PBEsol predicts that K3Cr2P3S12 in P21/c has a theoretical direct band gap of 1.49 eV.
vdW-DF-cx gives RbTiO(PO4) in Pna21 a formation energy from the elements of -2.71 eV per atom.
r2SCAN0 predicts that zinc-blende InSb has a theoretical direct band gap of 1.20 eV. Measurements on it find a band gap of 0.17 eV (ZnS type, 298 K).
BEEF-vdW predicts that tetragonal Mn2B in I4/mcm has a volume of 9.0 A^3/atom. Experiment gives Mn2B (I4/mcm) a volume of 9.29 Å³/atom (diffraction).
PBEsol predicts that V2AlC MAX phase in P63/mmc (remark: the same as without the splitting, since it is a metal in PBEsol) has a frequency of the highest optical mode at Γ with LO–TO splitting of 723 cm⁻¹.
r2SCAN predicts that B1 HfN has an a-axis length of 4.519 Å. Experimentally, HfN (Fm-3m) has a = 4.51 Å (cubic, combustion-synthesized powder).
vdW-DF2 gives tellurobismuthite (Bi2Te3) a volume of 40.4 A^3/atom. In experiments on Bi2Te3 (R-3m), the volume is 33.95 Å³/atom (diffraction).
optB86b-vdW gives alpha-VIr in Cmmm a net magnetization of 0.00 μB per atom.
optB86b-vdW predicts that Li2CdGeS4 in Pmn21 has a theoretical direct band gap of 2.27 eV. In the lab, it shows a band gap of 3.1 eV (powder, diffuse reflectance).
optB86b-vdW gives Ca3Al2Si3O12 garnet a bulk modulus B of 162 GPa. Experimentally, Ca3Al2Si3O12 (Ia-3d) has a bulk modulus of 168 GPa (grossular, powder, static compression XRD).
rev-vdW-DF2 predicts that C15 HoPt2 has a volume of 18.4 A^3/atom. When it is measured, the volume is 18.19 Å³/atom (diffraction).
vdW-DF-cx predicts that the cesium mercury chloride Cs2HgCl4 in Pnma has a volume of 35.2 A^3/atom. As measured, Cs2HgCl4 (Pnma) has a volume of 35.14 Å³/atom (diffraction).